Calculated properties

1. tetragonal ordered Ta₀.₅Nb₀.₅Al₃ (space group P4/mmm, No. 123), Ti on the Nb site (Ti_Nb), sublattice concentration 1/4: GGA-PBEsol cell length a 3.822 angstrom, c-axis lattice parameter 8.533 angstrom, ⟨dNN⟩ (dopant site, 12-fold coordination) 2.801 angstrom, ΔV/V (per-atom volumes) -0.026 %
2. orthorhombic ordered Sn₀.₅Ge₀.₅O₂(100) slab (space group Cmmm, No. 65), film thickness 6.5 Å: LDA VBM depth below vacuum 8.56 eV
3. tetragonal ordered AlP₀.₅As₀.₅ (space group P4̄m2, No. 115), neutral O in an interstitial position (Oᵢ), 32-site supercell, all Δμ = 0 relative to the elemental phases: GGA-PBEsol formation energy -1.96 eV
4. kesterite copper zinc silicon selenide, Al on the Zn site (Al_Zn), sublattice concentration 1/4: AM05 (remark: doubtful: it includes the strain energy of another functional's geometry) substitutional energy 0.89 eV
5. tetragonal tungsten disilicide(001) slab (space group I4/mmm, No. 139), film thickness 11.7 Å: r2SCAN+SOC mean density of states in a window of roughly ±0.2 eV centred on EF 0.376 states/eV per atom
6. rhombohedral GaInAsBi(112̄0) slab (space group R3m, No. 160), film thickness 6.7 Å: WC (remark: doubtful: it includes the strain energy of another functional's geometry) surface energy γ 0.48 J/m²
7. monoclinic HfVO₄ (space group P2₁/c, No. 14): GGA-PBEsol volume per atom 11.0 Å³ per atom
8. cubic gold (Au) (space group Fm3̄m, No. 225), (111) surface plane, film thickness 9.4 Å: MS2 surface energy γ 1.04 J/m²; vs measured: Au (Fm-3m): mean surface energy 1.39 J/m² (at melting point)
9. rhombohedral CdSnSeTe(112̄0) slab (space group R3m, No. 160), film thickness 4.3 Å: PET-MAD-S 1.6 (machine-learned potential) surface energy γ 0.14 J/m²
10. Sn2Pt2S4TeSe3, sheet: LAK (remark: doubtful: it includes the strain energy of another functional's geometry) E_mix (reference: SnPtS₂Se₂ and SnPtS₂Te₂ sheets of the same type) -1.751 meV atom⁻¹
11. rhombohedral Co₂PtNi₂(112̄0) slab (space group R3m, No. 160), film thickness 7.7 Å: GGA-PBE magnetization M 1.07 μB/atom
12. orthorhombic carbon (C) (space group Fmmm, No. 69), free-standing 2D crystal, 3L: HSE (remark: doubtful) work function Φ 4.34 eV; vs measured: C (graphene, P63/mmc): work function 4.34 eV (monolayer, film)
13. monoclinic LiZnPTe₂Se₂ (space group C2, No. 5): GGA-PBEsol formation energy per atom -0.33 eV/atom
14. rock salt yttrium antimonide (space group Fm3̄m, No. 225), Sn on the Sb site (Sn_Sb), dopant: Sn, 25%: GGA-PBEsol cell length a 6.121 angstrom, ⟨dNN⟩ (dopant site, 6-fold coordination) 3.061 angstrom, ΔV/V (per-atom volumes) 0.151 %
15. orthorhombic Zr₂CN (space group Pmmm, No. 47), neutral missing C atom (v_C), +3% biaxial strain in the (100) plane (cubic {110}), 32-atom supercell: r2SCAN+SOC mean density of states in a window of roughly ±0.4 eV centred on EF 0.262 states/eV per atom
16. orthorhombic ordered Mg₀.₆Zn₀.₄O(010) slab (space group Immm, No. 71), film thickness 8.6 Å: HSE06@PBE VBM depth below vacuum 6.56 eV
17. FeOCl-type titanium nitride iodide, free-standing 2D crystal, 3L: LDA (remark: doubtful: the k-mesh, or the interpolation on it, may be too coarse) work function Φ 5.60 eV
18. Sr2RuSnO6 (space group I4/m): GGA-PBE (remark: not the ground state) formation energy per atom -1.96 eV/atom
19. beta-germanium nitride, Al on the Ge site (Al_Ge), dopant: Al, 16.7%: GGA-PBEsol (remark: doubtful) total spin moment per cell 0.457 Bohr magnetons, largest on-site spin moment 0.180 Bohr magnetons
20. rhombohedral InGaS₃ (space group R3c, No. 161): SevenNet-l3i5+D3(BJ) (machine-learned potential) min. optical phonon freq. at Γ (imag. as negative) 49.76 cm^-1
21. HfSn₃Se₈, free-standing 2D crystal: GGA-PBE EA 5.65 eV
22. LaIrGe3 (space group I4mm), (100) surface, 8.9 Å film: r²SCAN surface energy γ 1.06 J/m²
23. triclinic ReSSe (space group P1̄, No. 2): GLLB-SC computed band gap 1.60 eV; vs measured: ReSSe (alloy, P-1): optical gap 1.39 eV (exciton peak in optical absorption)
24. GeBiGaSe₄, free-standing 2D crystal: HSE computed band gap 1.06 eV
25. Sb₂SeTe₂, Bi on the Te site (Bi_Te) (3-fold site) in a sheet, sublattice concentration 1/14: GGA-PBEsol cell length a 4.155 angstrom, thickness d from the bottommost to the topmost atom 7.488 angstrom, ⟨dNN⟩ (dopant site, 3-fold coordination) 2.990 angstrom, change in the in-plane area per atom -0.316 %
26. C15 HfNi2 (space group Fd-3m), Zr substituting for Hf, 1 in 8: GGA-PBEsol cell length a 6.839 angstrom, ⟨dNN⟩ (dopant site, 16-fold coordination) 2.872 angstrom, ΔV/V (per-atom volumes) 0.229 %
27. Sr2F3Cl (space group R3m), (11-20) surface, 4.2 Å film: PBEsol+D3(BJ) surface energy γ 0.65 J/m²
28. monoclinic HfTaS₂Se₂ (space group Pm, No. 6), free-standing 2D crystal, 2L: PBE+D3(BJ) mean density of states in a window of roughly ±0.2 eV centred on EF 0.351 states/eV per atom
29. marcasite-type OsP2 (space group Pnnm), (010) surface, 8.8 Å film: LAK EA 5.08 eV
30. orthorhombic Ta₂Se₅ (space group Pmmn, No. 59), free-standing 2D crystal, 2L: HSE06@PBE computed band gap 1.43 eV
31. tetragonal CoNi(110) slab (space group P4/mmm, No. 123), film thickness 5.2 Å: LDA (VWN) magnetization M 1.22 μB/atom
32. cubic lithium hydride (LiH) (space group Fm3̄m, No. 225), neutral missing Li atom (v_Li), 54 atoms per supercell: GGA-PBEsol (remark: doubtful) total spin moment per cell 0.083 Bohr magnetons, largest on-site spin moment 0.010 Bohr magnetons